Calculated properties

In$_{2}$Si$_{2}$O$_{7}$ [C2/m], +2% [001] uniaxial strain by r2SCAN (remark: without LO-TO splitting) -> highest Γ-point phonon frequency 1146 1/cm; vs experiment: unstrained In2Si2O7 (C2/m): highest zone-centre phonon = 1175 cm⁻¹ (infrared spectroscopy)
CsRb$_{2}$BiF$_{6}$ [R3], -1% isotropic strain within the (0001) plane by PBEsol (remark: without LO-TO splitting) -> highest Γ-point phonon frequency 418 1/cm
TiZrMo2Si2 [I4mm], on the lattice of TiZrTa2Si2 by HSE06 (remark: without LO-TO splitting) -> highest Γ-point phonon frequency 358 1/cm
CsZnAs [P4/nmm] by BEEF-vdW (remark: without LO-TO splitting) -> highest Γ-point phonon frequency 191 1/cm
HfTi$_{2}$AlB [P4/mmm] by HSE06 (remark: without LO-TO splitting) -> highest Γ-point phonon frequency 717 1/cm
ZrTe$_{2}$S$_{6}$ [C2/m], -2% isotropic strain within the (001) plane by HSE06+D3(BJ) (remark: without LO-TO splitting) -> highest Γ-point phonon frequency 332 1/cm
Hf$_{5}$Cd [P4/mmm], +2% uniaxial deformation along [100], cell otherwise fixed by PBEsol (remark: without LO-TO splitting) -> highest Γ-point phonon frequency 139 1/cm
LiBiH$_{6}$ [P312] by r2SCAN (remark: without LO-TO splitting) -> highest Γ-point phonon frequency 1556 1/cm
ordered Sn$_{0.25}$Si$_{0.375}$Ge$_{0.375}$ [Pm], +2% [001] uniaxial strain by PBEsol (remark: without LO-TO splitting) -> highest Γ-point phonon frequency 378 1/cm
ordered AsSeBr$_{0.75}$Cl$_{0.25}$ [Cm], cell parameters taken from Sb$_{4}$Se$_{4}$Br$_{3}$Cl by r2SCAN+D3(BJ) (remark: without LO-TO splitting) -> highest Γ-point phonon frequency 297 1/cm
NbCo [P2/m] by PBEsol (remark: without LO-TO splitting) -> highest Γ-point phonon frequency 239 1/cm
Lu4PAsBiSb [P2/m], on the lattice of Sc4PAsBiSb by PBEsol (remark: without LO-TO splitting) -> highest Γ-point phonon frequency 316 1/cm
CsCl-type CoGa by optPBE-vdW (remark: without LO-TO splitting) -> highest Γ-point phonon frequency 223 1/cm
Sr$_{3}$Al$_{2}$As$_{3}$P [C2], -1.2% [100] uniaxial strain by PBEsol (remark: without LO-TO splitting) -> highest Γ-point phonon frequency 387 1/cm
PbGe$_{2}$SSe$_{2}$ [P$\bar{3}$m1] by PET-MAD-S 1.6 (machine-learned potential) (remark: without LO-TO splitting) -> highest Γ-point phonon frequency 202 1/cm
Pb$_{3}$Be$_{2}$S$_{5}$ [R$\bar{3}$m] by PBEsol (remark: without LO-TO splitting) -> highest Γ-point phonon frequency 360 1/cm